Computed values

PBEsol gives YBiO4 in No. 15 a mean atomic volume of 13 Å3/atom. PBEsol gives Nb3TiC2Sn2 in No. 156 a mean atomic volume of 15 Å3/atom. r2SCAN predicts that YGaAl2N4 in Cm has a mean atomic volume of 12 Å3/atom. rMS-RPBEl predicts that chalcopyrite AgInTe2 (P = 1 GPa) has a mean atomic volume of 33 Å3/atom. In experiments on AgInTe2 (I-42d) at ambient pressure, the volume is 33.02 Å³/atom (diffraction). PET-MAD-S 1.6+D3(BJ) (machine-learned potential) gives GaAlN2 in No. 123 (+1.5% strain applied along the [100] axis) a mean atomic volume of 9 Å3/atom. r2SCAN gives IrRh2Pt in I-4m2 a mean atomic volume of 14 Å3/atom. PET-OMAD-S (machine-learned potential) predicts that PbGe8C in R3m has a mean atomic volume of 22 Å3/atom. PET-OMAD-S (machine-learned potential) predicts that Mg2B in No. 166 has a mean atomic volume of 16 Å3/atom. PBEsol+D3(BJ) predicts that KHI2 in No. 140 (-1.5% (001) biaxial strain) has a mean atomic volume of 30 Å3/atom. HSE06 predicts that TiMoGe2Si2 in Amm2 has a mean atomic volume of 14 Å3/atom. SCAN+rVV10 gives SrAl4O7 in No. 15 a mean atomic volume of 13 Å3/atom. In the lab, SrAl4O7 (C2/c) shows a volume of 13.03 Å³/atom (diffraction). PBE0 predicts that MgCd2Zn4O7 in Cm has a mean atomic volume of 11 Å3/atom. PBEsol predicts that CaHfN2 in No. 166 has a mean atomic volume of 13 Å3/atom. PBEsol predicts that CaCl2-type PtO2 (-4.5% strain applied along the [001] axis) has a mean atomic volume of 10 Å3/atom. GFN1-xTB (tight binding) gives wurtzite BP (+1% strain applied along the [11-20] axis) a mean atomic volume of 12 Å3/atom. In experiments on unstrained BP (F-43m), the volume is 11.77 Å³/atom (diffraction). r2SCAN gives Mg2Zn3STe4 in No. 160 a mean atomic volume of 29 Å3/atom. optPBE-vdW predicts that HfZrSe2Te2 in No. 8 (-3% (100) biaxial strain) has a mean atomic volume of 28 Å3/atom. PBEsol predicts that Sn3Cd2HgTe6 in No. 156 has a mean atomic volume of 39 Å3/atom. PET-OMat-S (machine-learned potential) predicts that TiTaNi2Al4 in No. 25 has a mean atomic volume of 15 Å3/atom. PBEsol gives Ta4SiC2As in No. 187 a mean atomic volume of 14 Å3/atom. LAK gives HfTaW4 in Cmmm a mean atomic volume of 17 Å3/atom. PBEsol gives BiSbV2O8 in P2 (+4.5% biaxial strain in the (100) plane) a mean atomic volume of 17 Å3/atom. optB86b-vdW gives Ta4Co3 in No. 191 a mean atomic volume of 14 Å3/atom. r2SCAN gives HfRu2Al in R-3m a mean atomic volume of 15 Å3/atom. HISS gives Ti3ZnN2 in No. 194 a mean atomic volume of 12 Å3/atom. r2SCAN gives BaVN2 in No. 129 a mean atomic volume of 15 Å3/atom. PET-OMat-S+D3(BJ) (machine-learned potential) gives InVO4 in No. 63 (+0.8% strain applied along the [100] axis) a mean atomic volume of 14 Å3/atom. In the lab, unstrained InVO4 (Cmcm) shows a volume of 13.53 Å³/atom (diffraction). PBEsol gives HfNbSi2C4 in No. 156 (-1.5% (0001) biaxial strain) a mean atomic volume of 12 Å3/atom. PET-MAD-S 1.6 (machine-learned potential) predicts that GeSiO4 in Pmmm has a mean atomic volume of 9 Å3/atom. optB88-vdW predicts that KMg4Sb3 in No. 166 has a mean atomic volume of 30 Å3/atom. HSE06 gives In2N in No. 186 a mean atomic volume of 17 Å3/atom. AM05 predicts that Au2Ga in P63/mmc has a mean atomic volume of 19 Å3/atom. When Au2Ga (Cmc21) is measured, the volume is 16.81 Å³/atom (diffraction).